DFT results

PBEsol predicts that Sr2CuTl2O6 (Cmce) (-0.8% uniaxial strain along [010]) has a lattice constant a of 5.289 Å, a length of lattice vector b of 22.33 Å, a unit-cell edge length c of 5.326 Å, a theoretical density of 7.852 g/cm³, a mean nearest-neighbor separation of 2.102 Å and a shortest Tl–neighbor distance in the first coordination shell of 2.038 Å.
PBEsol+D3(BJ) gives InGa3TeSe3 (P3m1) a theoretical bandgap of 0.33 eV.
LDA predicts that TaNbO5 (P2/m) has a theoretical bandgap of 1.62 eV.
MACE-MPA-0 (machine-learned potential) gives SrSm (R-3m) a compression modulus of 21 GPa.
PBE predicts that TaNbP2 (Imm2) (under biaxial strain of +0.8% in the (001) plane) has a lattice constant a of 3.358 Å, a length of lattice vector b of 3.373 Å, a unit-cell edge length c of 11.35 Å, a theoretical density of 8.671 g/cm³, a mean nearest-neighbor separation of 2.542 Å and a shortest P–neighbor distance in the first coordination shell of 2.541 Å.
PBE gives Li2MgTl (Fm-3m) an electronic DOS in a window of about ±0.2 eV centered on the Fermi energy of 0.319 states/eV per atom and an average Fermi velocity of 10.09 10⁵ m/s.
rev-vdW-DF2 gives 1T-tantalum(IV) selenide (P-3m1) (under biaxial strain of -1.5% in the (0001) plane) (remark: without LO-TO splitting) a highest-frequency Γ mode without LO–TO splitting of 265 1/cm.
LDA gives rock-salt zirconium(III) nitride (Fm-3m) ((001)-plane biaxial strain: +2.4%, cell clamped out of plane) an electronic DOS in a window of about ±0.2 eV centered on the Fermi energy of 0.345 states/eV per atom and an average Fermi velocity of 9.794 10⁵ m/s.
r2SCAN gives Ba3Co2O5 (Immm) a magnetic moment per atom of 0.00 μB/atom.
LDA gives rock-salt AgBr (Fm-3m) an atomic volume of 21.8 Å3/atom. Experiment gives AgBr (Fm-3m) a volume of 24.07 Å³/atom (diffraction).
r2SCAN+D3(BJ) gives W2Mo2S3Se5 (Cm) (under biaxial strain of +2% in the (100) plane) a theoretical bandgap of 0.67 eV.
r2SCAN gives CsGeBrI2 (P4/mmm) (constrained to the CsGeClI2 lattice) an arithmetic mean of the Voigt and Reuss shear moduli of 15.09 GPa, an E_VRH of 38.11 GPa, a second-order elastic constant C11 of 51.31 GPa, a second-order elastic constant C12 of 6.18 GPa and a second-order elastic constant C13 of 14.04 GPa.